| Compound | Symmetry | Case | measured | Theory | Atomic volume [Å³/atom] |
|---|---|---|---|---|---|
| tetragonal Ruddlesden-Popper Hf₂Sr₃O₇ | - | +1.6% (001) biaxial strain | - | r2SCAN meta-GGA | 15.0 |
| MoSiC₂ | P6₃mc, no. 186 | 5 GPa | - | PET-OMAD-S (machine-learned potential) | 11.2 |
| PbSiGe₂ | P3m1, no. 156 | -2% (112̄0) biaxial strain | - | DFT (PBE) | 26.8 |
| rubidium tetrafluoroferrate(III) (RbFeF₄) | P4/mmm, no. 123 | +1% (001) biaxial strain | unstrained RbFeF4 (Pbcm): volume 15.30 Å³/atom (diffraction) | DFT (PBEsol) | 16.4 |
| Ga2SeS | P-3m1 | P-3m1 order with 17% unlike pairs | - | PBE+D3(BJ) | 23.2 |
| Nb₂VN₃ (niobium vanadium nitride) | P6̄m2, no. 187 | 16 GPa | - | PET-OMAD-S (machine-learned potential) | 9.5 |
| TiSi2O6 | C222 | +2% biaxial strain in the (001) plane | - | DFT (PBE) | 16.4 |
| CoNi₄Si₁₀ (cobalt nickel silicide) | R3̄m, no. 166 | - | - | DFT (PBEsol) | 12.9 |